DFT results

crystal & space group & method & result & lab value \\
\hline
monoclinic WSb₂O₆ & No. 4 & HSE06 & calculated Eg (direct) 2.73 eV & WSb2O6 (P-1): band gap 2.42 eV (nanostructure, UV-vis absorption edge of a suspension) \\
orthorhombic Li₅AsS₄Cl₂ & No. 38 & r2SCAN & net magnetization 0.00 μB per atom & - \\
rhombohedral NaBiTeS & No. 160 & vdW-DF3-opt2 & V/N 27.8 Å³/atom & - \\
hexagonal CaNb₂AlC₂ & No. 194 & r2SCAN & heat of formation -0.29 eV/atom & - \\
orthorhombic SiHBr & No. 62 & r2SCAN+rVV10 & heat of formation -0.34 eV/atom & - \\
Dy3GaS6 & Cmc21 & Boltzmann equation in r2SCAN & relative coherence contribution to the lattice thermal conductivity at 300 K (BTE, r2SCAN) 6 %; lattice thermal conductivity (κxx + κyy + κzz)/3 at 300 K in r2SCAN 3.33 W/(m K); lattice thermal conductivity anisotropy ratio κ_max/κ_min at 300 K (BTE, r2SCAN) 1.45; worst-direction phonon thermal conductivity kph at 300 K (Boltzmann transport, r2SCAN) 2.63 W/(m K); mean relative spectral width of the phonon modes at 300 K from Boltzmann transport theory at the r²SCAN level 1.6 % & - \\
InAsTe2 & R-3m & HSE06+D3 & V/N 26.8 Å³/atom & - \\
cubic Sr₃BiN & No. 221 & phonons at Γ and the response to a field (r2SCAN+rVV10) & εs (AMSET input) 27.9; effective polar phonon energy 29 meV & - \\
CNOF5 & Pm & BSE on r2SCAN & nitrogen K-edge XANES linear dichroic signal 24.244 Mb; Bethe-Salpeter exciton binding energy Eb of the first N 1s absorption peak 10 eV & - \\
orthorhombic ThMoB₄ & No. 65 & r2SCAN & crystal density 9.02 g/cm3; ΔE vs. competing phases -21 meV atom⁻¹; E_coh 6.64 eV/atom; electronic density of states at the Fermi level N(EF) 0.32 per eV per atom & density 9.05 g/cm³ (X-ray density, X-ray diffraction) \\
RaNbO3 & Pm-3m & isotropic Eliashberg theory in r2SCAN & isotropic Eliashberg Tc (r2SCAN) 0.0 K & - \\
cotunnite-type BaI₂ & - & r2SCAN+rVV10 & lowest optical phonon frequency 28 cm^-1; maximum vibrational wavenumber 138 cm^-1 & - \\
rhombohedral BaTeS₃ & No. 160 & r2SCAN & calculated Eg 1.57 eV & - \\
trigonal ordered K₀.₅Li₀.₅AlSb & No. 156 & r2SCAN & heat of formation -0.44 eV/atom & - \\
KSnSb & R-3m & r2SCAN+rVV10 & net magnetization 0.00 μB per atom & - \\
Ba2Pt & R-3m & r2SCAN & unscreened plasma frequency ωp from the r²SCAN functional 2.60 eV; electrical resistivity of a square nanowire 8 nm wide at 300 K (r2SCAN) 56.6 micro-ohm cm; phonon contribution to the resistivity at 77 K (Ziman formula, r2SCAN meta-GGA) 5.01 micro-ohm cm; phonon-limited (1/ρ)(dρ/dT) at T = 300 K from r2SCAN 0.339 % per K; electron transport lifetime τtr at 300 K (Drude model, r2SCAN) 33.3 fs; ratio of the largest to the smallest principal resistivity 1.15 & - \\
KAgZnS2 & P3m1 & r2SCAN & V/N 22.7 Å³/atom & - \\
hexagonal Ti₃B₄Sb & No. 187 & r2SCAN & resistivity ρ at 300 K 20.2 micro-ohm cm & - \\
orthorhombic Li₂NpS₃ & No. 65 & r2SCAN & V/N 21.6 Å³/atom & - \\
rhombohedral ScNb₂B₄C & No. 166 & PBEsol & net magnetization 0.00 μB per atom & - \\
cubic CsPaO₃ & No. 221 & PBEsol, quasi-harmonic to first order & average linear thermal expansion coefficient at 300 K (PBEsol) 7.1 ppm/°C; DFT-PBEsol average linear TEC in the range 300–1000 K 7.8 ppm/°C; Grüneisen γ (PBEsol, 300 K) 1.38 & - \\
tetragonal BaCu₆P₂ & No. 123 & r2SCAN+rVV10 & hyperbolic window width ΔE 0.00 eV; chroma √(a*² + b*²) 8; CIELAB lightness 73; red–green coordinate a* -1; CIELAB yellow-blue coordinate b* 8; minimum plasma frequency over polarization directions 3.90 eV & - \\
trigonal NaYF₄ & No. 143 & r2SCAN, of the electrons alone, at long wavelengths & birefringence 0.023; optical refractive index 1.516 & - \\
monoclinic MgBe₄S₅ & No. 5 & r2SCAN, of the electrons alone & optical refractive index 2.171; birefringence 0.009 & - \\